| Crystal | Space group | System | Functional | Theoretical energy gap [eV] | experiment |
|---|---|---|---|---|---|
| Se2S | P1 | - | HSE06@PBE | 1.6 | - |
| wurtzite CdTe | P63mc | (11-20) surface, 4.7 Å film | HSE06@PBE | 2.9 | CdTe (P63mc): band gap 1.47 eV (film, UV-Vis absorption) |
| L12 La3In | Pm-3m | (111) surface, 5.9 Å film | DFT (PBE) | 0.0 | bulk La3In (Pm-3m): band gap 0 eV (a metal, no gap) |
| YAl2N3 | Cmc21 | (110) surface, 15.0 Å film | DFT-LDA | 2.2 | - |
| alpha-quartz germanium dioxide | - | (0001) surface plane, 9.5 Å thick film | DFT (PBE) | 3.6 | bulk GeO2 (hexagonal, quartz type, P3121): band gap 6.6 eV |
| barium orthostannate | I4/mmm, tetragonal | (0 0 1) surface plane, 20.2 Å thick film | DFT (PBE) | 2.3 | - |
| NbVO4 | F222, orthorhombic | - | DFT-LDA | 0.0 | - |
| TiMo2 | Fmmm | (001) surface, 6.6 Å film | r2SCAN meta-GGA | 0.0 | - |
| GeSi5 | P3m1, trigonal | (11-20) surface plane, d_slab = 5.8 Å, hydrogen termination | DFT (PBEsol) | 1.4 | - |
| PbSnTe2 | - | (110) slab, roughly 10 Å in thickness, corresponding to a {100} face of the cubic parent | DFT-LDA | 0.2 | - |
| clinocervantite (antimony tetroxide) | - | (1 1 0) surface plane, 10.1 Å thick film | DFT (PBE) | 0.0 | bulk SbO2 (phase not stated): optical gap 2.95 eV (UV spectroscopy) |
| PtNiSi2 | - | (110) slab, thickness ≈ 9 Å, Ir substituted for the outermost Ni | DFT (PBEsol) | 0.0 | - |